σ-nickel(II) pyrophosphate(010) surface (P21/c), 9.8 Å film / PBEsol (remark: not the ground state) / largest spin moment on one atom: 1.627 μB
Sr4HfO6 (R-3c), neutral interstitial hydrogen, 44-atom cell / r²SCAN / largest spin moment on one atom: 0.041 μB
GdCuO3 (R-3c) / r²SCAN / largest spin moment on one atom: 6.928 μB
Mn2NiO8 (P-3), isolated sheet, 3 layers / rVV10 / largest spin moment on one atom: 1.299 μB
V5S8 (pentavanadium octasulfide) (C2/m) / LDA (remark: doubtful: the moment doesn't fit the electron count, so bands are partly filled on this k-mesh) / largest spin moment on one atom: 1.936 μB [experimental value: ordered moment 1.5 μB (for V, neutron diffraction)]
MgCoCrS4 (Imma) / PBEsol+SOC / largest spin moment on one atom: 2.822 μB / largest orbital moment on one atom, in size: 0.020 μB
TiNi7 (Fm-3m), hafnium incorporated on the titanium sublattice, 1 in 4 / HISS / largest spin moment on one atom: 1.205 μB
KTmS2 (R-3m) / SCAN+rVV10 / largest spin moment on one atom: 1.914 μB